Calculated properties

compound, symmetry, system, measured, method, result
Cu2HgHfS3Se, Cm, -, -, PET-OMAD-S (machine-learned potential), formation energy -0.61 eV/atom
BaPb₂Te₂Se, Immm, with the lattice vectors of SrPb₂Te₂Se, -, PBEsol, K_0 52 GPa
YInCl₆, C2, -, -, r²SCAN+D3(BJ), photon energy at which the absorption coefficient reaches 10 μm⁻¹ 4.606 eV; reflectivity at 589 nm 9.100 %; optical constant n at 589 nm 1.864; imaginary refractive index (589 nm) 0.000; optical constant n at 193 nm 2.256; imaginary refractive index (193 nm) 0.645
Pt₅SnP, P4/mmm, -, -, MACE-MPA-0 (machine-learned potential), average volume per atom 16.2 Å³/atom
LaOsAl4, Pmma, +2.4% biaxial strain in the (010) plane, -, r2SCAN, distance from Os to its farthest first-shell neighbor 2.632 Å; strain component in the direction normal to (010) -1.748 %
Zn3SeTe2, C222, "+1.5% biaxial strain in the (001) plane, other dimensions held", -, PBEsol, electron effective mass m* 0.06 mₑ
ordered As₂S₁.₅Te₁.₅, Cm, -, -, r²SCAN+rVV10, average volume per atom 25.3 Å³/atom
Y₂Ni₂Zn, Immm, +0.75% [100]/[010] shear strain, -, HSE06, calculated energy gap 0.00 eV
B7As3Sb4, R3, -3.6% biaxial strain in the (0001) plane, -, PBEsol, harmonic mean of the directional hole effective masses 0.244 mₑ; avg. in-plane stress (+ = tension) -12.81 GPa
CF₄, C2/c, P = 2 GPa, -, r²SCAN+D3(BJ), lowest optical phonon frequency at Γ (imaginary shown as negative) 58.47 cm-1
alpha-GeSe, Pnma, at 2 GPa, "GeSe (Pnma) at ambient pressure: smallest direct gap 1.15 eV (single crystal, room-temperature absorption)", HSE06, calculated minimum direct band gap 1.314 eV
TlHBr₂, I4/mcm, +4.5% [110]/[001] shear strain, -, r2SCAN, calculated energy gap 2.76 eV